DFT results

| Compound | Space group | Case | measured | Functional | Remark | Result |
|---|---|---|---|---|---|---|
| θ-TaN | P-6m2 | - | a = 2.934, c = 2.883 Å (powder XRD refinement); TaN (ε, hexagonal, P-62m): density 13800 kg/m³ | GGA-PBE | - | a-axis length 2.952 Å; c 2.900 Å; density 14.79 g/cm^3; mean distance to the closest neighbouring atom 2.238 Å; minimum first-shell coordination distance d_min of Ta 2.238 Å; largest Ta–ligand distance in the first coordination shell 2.238 Å |
| thorium indium hydride (Th2InH4) | I4/mcm, No. 140 | - | - | r2SCAN+SOC | - | enthalpy of formation -0.6 eV atom⁻¹ |
| Sn5Si3 | P3m1 | +1.5% biaxial strain in the (0001) plane | - | GGA-PBEsol | - | mean density of states in a window of roughly ±0.2 eV centred on EF 0.142 states/eV per atom; E(ε) − E(0) 3.506 meV per atom; average in-plane stress (tensile positive) 1.404 GPa |
| scandium gallium oxide (ScGa3O6) | P-3m1, No. 164 | - | - | GGA-PBEsol | - | theoretical energy gap 2.0 eV |
| Al6SbAs5 | P3m1 | - | - | HSE06@PBE | - | theoretical energy gap 1.1 eV |
| ZrSiO4 | Pmma | - | - | GGA-PBE | doubtful | direction-averaged hole mass mh (harmonic mean) 1.553 mₑ |
| MoVS2Se2 | P-6m2, No. 187 | (0001) in-plane biaxial strain of +2.4%, no out-of-plane cell relaxation | - | PBE+D3(BJ) | - | mean density of states in a window of roughly ±0.2 eV centred on EF 0.188 states/eV per atom; spin polarization P close to the Fermi level -25.07 %; maximum local spin moment 0.886 μB; E(ε) − E(0) 13.79 meV per atom; average in-plane stress (tensile positive) 4.992 GPa |
| MgGeO3 (magnesium metagermanate) | I4/mcm, No. 140 | - | MgGeO3 (phase not stated): formation enthalpy -1208.3 kJ/mol (298 K) | GGA-PBE | - | enthalpy of formation -1.9 eV atom⁻¹ |